DFT results

We ran r²SCAN+rVV10 on TiScAs (P4/nmm) and found that its K_0 is 117 GPa.
We ran HSE06 on ordered CdTe0.8Se0.2 (P3m1) and found that its theoretical VBM–CBM gap is 1.17 eV. Experiment gives CdTe0.8Se0.2 (alloy, F-43m) a band gap of 1.43 eV (photoluminescence).